First-principles data

* V2NbRu [P4/mmm]: PET-OMAD-S (machine-learned potential) highest zone-centre vibration of the computed cell 297.7 cm⁻¹
* InAlGaP2Sb [Cm]: DFT (r2SCAN) highest zone-centre vibration of the computed cell 416.1 cm⁻¹, energy of mixing from InGa2P2Sb and InAl2P2Sb in the Cm structure 11.24 meV/atom
* Zn2AlIn3O8 [R-3m]: r²SCAN+D4 highest zone-centre vibration of the computed cell 641.8 cm⁻¹, energy of mixing from ZnAl2O4 and ZnIn2O4 in the Fd-3m structure 54.09 meV/atom
* CaCoOS [Cmc2_1], shear strain of +1.5% between the [010] and [100] directions: DFT (r2SCAN) highest zone-centre vibration of the computed cell 646.1 cm⁻¹, largest spin moment on one atom 2.253 μB, energy relative to the unstrained cell 0.459 meV/atom, shear stress 0.590 GPa [observed: unstrained CaCoOS (P63mc): ordered moment = 2.72 μB (for Co, 8 K, neutron powder diffraction)]
* InGaTe3 [Cmc2_1]: r²SCAN+D3(BJ) highest zone-centre vibration of the computed cell 230.8 cm⁻¹
* TaIr5 [P2/m]: PET-OMat-S (machine-learned potential) highest zone-centre vibration of the computed cell 197.0 cm⁻¹
* Yb2AgPtSb2 [P-4m2]: DFT (PBEsol) highest zone-centre vibration of the computed cell 158.0 cm⁻¹, energy of mixing from YbPtSb and YbAgSb in the F-43m structure -12.88 meV/atom
* CaCu2SeS [C2/m]: hybrid DFT (HSE06) highest zone-centre vibration of the computed cell 273.3 cm⁻¹, energy of mixing from CaCu2S2 and CaCu2Se2 in the P-3m1 structure 5.113 meV/atom
* Al2S2IBr [P1]: HSE06+D3 highest zone-centre vibration of the computed cell 499.4 cm⁻¹
* magnesium orthogermanate [I-42d]: r²SCAN+D3(BJ)-ATM highest zone-centre vibration of the computed cell 785.7 cm⁻¹
* RbCdF2Br [P4mm]: DFT (r2SCAN) highest zone-centre vibration of the computed cell 417.6 cm⁻¹
* Li2ZnCdIn2Se6 [P1]: hybrid DFT (HSE06) highest zone-centre vibration of the computed cell 378.8 cm⁻¹, energy of mixing from LiCdInSe3 and LiZnInSe3 in the Cm structure 1.417 meV/atom
* PdCuIn2 [P-3m1]: MACE-MPA-0 (machine-learned potential) highest zone-centre vibration of the computed cell 185.2 cm⁻¹
* Ta2O5 [C2/m]: rVV10 highest zone-centre vibration of the computed cell 887.5 cm⁻¹
* SbSF [Pnma]: HSE06+D3(BJ) highest zone-centre vibration of the computed cell 372.1 cm⁻¹
* Ca2IrAgN [P4/mmm]: MACE-MPA-0 (machine-learned potential) highest zone-centre vibration of the computed cell 688.1 cm⁻¹
* GeC2Si5 [I-4]: HISS highest zone-centre vibration of the computed cell 751.6 cm⁻¹, energy of mixing from Ge3Si5 and C3Si5 in the I-42m structure 61.29 meV/atom
* MgS [I-4m2], on the lattice of MnS: MACE-MPA-0 (machine-learned potential) (remark: doubtful) highest zone-centre vibration of the computed cell 318.5 cm⁻¹
* SnSi3Ge4 [P-43m]: hybrid DFT (HSE06) highest zone-centre vibration of the computed cell 399.8 cm⁻¹, energy of mixing from SiGe and SnGe in the F-43m structure 41.48 meV/atom
* SbVO4 [C2]: DFT (PBEsol) highest zone-centre vibration of the computed cell 873.1 cm⁻¹
* Hf2WPd [Cmmm]: SevenNet-l3i5 (machine-learned potential) highest zone-centre vibration of the computed cell 133.8 cm⁻¹
* potassium bromide [Cmcm]: DFT (PBEsol) highest zone-centre vibration of the computed cell 134.0 cm⁻¹
* SiSeS [P2/m]: r²SCAN+D3(BJ) highest zone-centre vibration of the computed cell 527.8 cm⁻¹, energy of mixing from SiS2 and SiSe2 in the P-3m1 structure 16.24 meV/atom
* CdHg3Se4 [Cm]: Stillinger-Weber (force field) highest zone-centre vibration of the computed cell 238.9 cm⁻¹, energy of mixing from CdSe and HgSe in the P63mc structure 0.083 meV/atom